- Mg [C2/m]: DFT-PBEsol ρ 1.790 g/cm3, ⟨d_NN⟩ 3.149 Å, cell parameter a 5.523 Å, b lattice parameter 3.149 Å, c lattice constant 8.005 Å, conventional unit-cell parameter β 103.7 degrees [measured: Mg (hcp, P63/mmc): density = 1.738 g/cm³ (293 K)]
- NaMgF3 [Cmcm], started as Cmc21: r²SCAN+rVV10 total energy with respect to the Pnma structure 26.35 meV per atom
- In4Te [P-42_1c]: DFT (r2SCAN) (remark: doubtful: it includes the strain energy of another functional's geometry) E_f -0.02 eV per atom
- LaScSi2O7 [C2]: DFT-PBEsol (remark: doubtful: it includes the strain energy of another functional's geometry) E_f -3.24 eV per atom
- TiTaNbC3 [I4mm], +1.6% biaxial strain in the (001) plane: DFT (r2SCAN) cell volume per atom 11.2 Å3/atom
- Nb2S3Te [P3m1]: vdW-DF-C09 cell volume per atom 20.4 Å3/atom
- Sr2SiMnO6 [P-3m1]: CHGNet 0.3.0 (machine-learned potential) (remark: not the ground state) cell volume per atom 12.5 Å3/atom
- CsRbFe4As4 [Cmmm]: DFT-PBEsol net magnetization 0.31 μ_B/atom
- β-GaN, +2.25% uniaxial strain along [001]: DFT-PBE reciprocal of the direction-averaged inverse hole effective mass 0.325 m₀, strain energy 3.092 meV per atom, uniaxial stress (tension positive) 3.899 GPa [measured: unstrained GaN (wurtzite, P63mc): hole mass = 0.8 m_e (approximate)]
- Ti3V2N5 [R-3m], at 15 GPa: DFT-PBEsol (remark: doubtful) average DOS within approximately ±0.2 eV of the Fermi level 0.461 states/eV per atom
- gray antimony (Sb), -1.2% uniaxial strain along [0001]: PET-OMat-S (machine-learned potential) cell volume per atom 31.8 Å3/atom [measured: unstrained Sb (R-3m): volume = 30.20 Å³/atom (diffraction)]
- ZrTe2, 2D sheet: PET-OMAD-S (machine-learned potential) lowest optical phonon frequency at Γ (imaginary shown as negative) 99.28 1/cm
- LaYO3 [P-3m1], +1.6% biaxial strain in the (0001) plane: DFT (LDA) calculated minimum direct energy gap 3.740 eV
- MoCrO6 [Amm2]: DFT (r2SCAN) reciprocal of the direction-averaged inverse hole effective mass 1.528 m₀
- Sc3B5N8 [P3m1], on the lattice of Al3B5N8: r²SCAN+D3(BJ)+SOC average DOS within approximately ±0.4 eV of the Fermi level 0.237 states/eV per atom
- Ca6N2PAs [P4/mmm]: PET-OMat-S (machine-learned potential) (remark: without LO-TO splitting) highest optical phonon frequency at Γ 489 1/cm